First-principles data

formula & space group & system & theory & remark & result & lab value \\
\hline
(100) TiPtPdAu surface & I$\bar{4}$m2 & film 5.9 angstroms in thickness & r²SCAN & - & theoretical band gap 0.00 eV & - \\
ZrSnS$_3$Se & Cm & neutral Zr vacancy defect (VZr), 36-atom cell, μ$_i$ = μ$_i$(pure element) & rVV10 & - & formation energy 6.28 eV & - \\
Zn3S2Se & P31m & Sb substituting for Zn (next to 4 S), 16.7% Sb & GGA-PBEsol & doubtful: the cells may be in different spin or electronic states, so their differences needn't come from the stated change & net spin moment of the cell 0.360 μB; largest spin moment on one atom 0.132 μB & - \\
ordered In$_{0.75}$Ga$_{0.25}$Se$_{0.75}$S$_{0.25}$ & - & isolated sheet & r²SCAN & - & ionization energy 6.28 eV & - \\
ordered TiTaGe$_{1.5}$Si$_{2.5}$ & C2 & In at the Si position (InSi) (next to 4 Ge, 5 Si, 3 Ta and 2 Ti), 1 in every 10 substituted & r²SCAN & - & lattice constant a 8.747 Å; lattice constant b 8.494 Å; lattice constant c 4.922 Å; mean distance from the doped site to its 14 nearest neighbours 2.937 Å; change in volume per atom 2.777 % & - \\
NbHfO₄ & P4̄2₁m & neutral Nb vacancy (V(Nb)), 24-atom cell, from the pure elements & r²SCAN & doubtful: a missing or small moment may come from starting with too little spin, or none & formation energy 4.40 eV & - \\
CsKCdPb & Ama2 & In at the Pb position (InPb), 1 in every 8 substituted & r2SCAN+rVV10 & - & theoretical widest gap near the Fermi level 0.281 eV; theoretical gap between filled and empty levels 0.281 eV & - \\
InGa$_5$Sb$_6$ & P2 & Sn at the Sb position (SnSb) (next to 3 Ga and 1 In), 1 in every 12 substituted & r²SCAN & - & lattice constant a 6.175 Å; lattice constant b 6.184 Å; lattice constant c 9.857 Å; mean distance from the doped site to its 4 nearest neighbours 2.668 Å; change in volume per atom -0.088 % & - \\
MnFe$_3$PtNi$_3$ & Imm2 & - & MGGAC & - & density of states within about 0.4 eV of the Fermi level 0.632 states/eV per atom; spin polarisation near the Fermi level -59.48 %; largest spin moment on one atom 3.585 μB & - \\
YbCu$_4$Al$_8$ & Immm & - & OFR2 & - & density of states within about 0.4 eV of the Fermi level 0.230 states/eV per atom & - \\
(11$\bar{2}$0) Zr$_2$TiN surface & P6$_3$/mmc & film 7.9 angstroms in thickness & PET-OMat-S (machine-learned potential) & - & surface energy 1.74 J/m2 & - \\
K2Ag2GeSe4 & Fddd & (010) surface, 6.8 Å film & HSE & - & ionization energy 5.50 eV & - \\
AgCu2 & C2/m & Pt substituting for Ag (13-fold site), 1 in 12 & GGA-PBEsol & - & density of states within about 0.4 eV of the Fermi level 0.298 states/eV per atom & - \\
Zn$_2$MnNbO$_6$ & P1 & - & GGA-PBEsol & - & hole mass (harmonic mean over directions) 1.337 m_e; shear modulus (Hill average) 68.97 GPa; Young's modulus (Hill average) 181.4 GPa; largest spin moment on one atom 3.231 μB; Poisson's ratio (Hill average) 0.315; longitudinal speed of sound in a polycrystal 6.593 km/s & - \\
Nb$_5$Ru$_6$Pt & C2/m & - & vdW-DF2 & - & density of states within about 0.4 eV of the Fermi level 0.862 states/eV per atom & - \\
(010) Ti$_5$MoC$_6$ surface & C2/m & film 13.7 angstroms in thickness & GGA-PBEsol & - & density of states within about 0.2 eV of the Fermi level 0.365 states/eV per atom & - \\
RaIrPtSe$_6$ & P312 & - & GGA-PBEsol & - & volume 28.8 Å³/atom & - \\
Rh2NiSn & Fm-3m & (110) surface, 4.3 Å film & optPBE-vdW & doubtful: it includes the strain energy of another functional's geometry & surface energy 1.42 J/m2 & - \\
MnFe$_3$Co & I4mm & - & r²SCAN & - & density of states within about 0.4 eV of the Fermi level 0.581 states/eV per atom; spin polarisation near the Fermi level 29.15 %; largest spin moment on one atom 2.809 μB & - \\
stannite Cu2HgSiTe4 & I-42m & Sb substituting for Si, 1 in 5 & PBEsol+D3 & doubtful: it includes the strain energy of another functional's geometry & substitution energy 0.77 eV & - \\
Y2Fe3Al & P63/mmc & neutral Y-on-Fe antisite, 36-atom cell, from the pure elements & r²SCAN & doubtful & formation energy 0.79 eV & - \\
(11$\bar{2}$0) Rb$_4$PtAs$_2$ surface & R$\bar{3}$m & film 8.7 angstroms in thickness & HSE & - & density of states within about 0.2 eV of the Fermi level 0.624 states/eV per atom & - \\
Cs2TeO2F4 & C2/m & - & HSE12s & - & theoretical band gap 5.66 eV & - \\
La2AuCu4Sn3 & C222 & - & GGA-PBEsol & - & density of states within about 0.4 eV of the Fermi level 0.455 states/eV per atom & - \\
Fe$_2$IrCo$_2$NiGa$_2$ & P$\bar{4}$m2 & neutral Ni-on-Ga antisite (NiGa), 32-atom supercell & GGA-PBEsol & - & mean outward shift of the defect site's first shell of neighbours -0.034 Å; largest shift of a host atom 0.087 Å & - \\
Mg$_4$HfSnO$_8$ & F$\bar{4}$3m & - & HISS & - & theoretical widest gap near the Fermi level 5.451 eV; theoretical gap between filled and empty levels 5.451 eV & - \\
Ag$_3$CuCo$_2$Sn$_2$ & R$\bar{3}$m & neutral Co vacancy defect (VCo), 32-atom cell, μ$_i$ = μ$_i$(pure element) & HSE & doubtful: it includes the strain energy of another functional's geometry & formation energy -0.24 eV & - \\
CsRhSe$_2$ & R3m & - & LDA & - & hole mass (harmonic mean over directions) 1.120 m_e & - \\
Hf$_2$TiSe$_3$Te$_3$ & P3m1 & neutral Te vacancy defect (VTe) (site 1 of 3), 36-atom cell, μ$_i$ = μ$_i$(pure element) & MS-PBEl & doubtful: it includes the strain energy of another functional's geometry & formation energy 2.84 eV & - \\
(110) ScZrRuCo surface & P4mm & film 6.7 angstroms in thickness & HSE & doubtful: it includes the strain energy of another functional's geometry & surface energy 2.20 J/m2 & - \\
GeI$_2$ & R$\bar{3}$m & - & GGA-PBEsol & - & theoretical smallest direct gap 1.885 eV & GeI2 (P-3m1): band gap = 2.59 eV (optical measurement) \\
ordered Sc$_{0.375}$In$_{0.375}$Ga$_{0.25}$N & P2/m & neutral Sc vacancy defect (VSc) (site 2 of 2), 32-atom supercell & GGA-PBEsol & doubtful: the moment doesn't fit the electron count, so bands are partly filled on this k-mesh & theoretical widest gap near the Fermi level 1.292 eV; theoretical gap between filled and empty levels 0.000 eV & - \\